Calculated properties

HSE06@PBE run on PdPtSe4O10 (P-1, triclinic) finished: calculated smallest direct gap = 2.225 eV
LDA run on W2S3Se, freestanding sheet finished: calculated smallest direct gap = 1.704 eV
HSE06@PBE run on Al5PAs4 (I-4, tetragonal), under biaxial strain of -4.5% in the (001) plane, other dimensions fixed finished: calculated smallest direct gap = 2.184 eV
vdW-DF2 run on MgO (F-43m, cubic) finished: calculated smallest direct gap = 3.478 eV [measured: MgO (rock salt, Fm-3m): band gap 7.83 eV]
PBEsol run on Mg3CdZn2O6 (Cm), -1% biaxial strain in the (001) plane finished: calculated smallest direct gap = 1.383 eV
HSE03 run on SrCaAsI (Pmm2, orthorhombic) finished: calculated smallest direct gap = 1.532 eV
PBE0@PBE run on In2AlSb3 (I-4m2, tetragonal) finished: calculated smallest direct gap = 1.442 eV
B3LYP run on Sn3Si5 (Pmm2, orthorhombic) finished: calculated smallest direct gap = 0.974 eV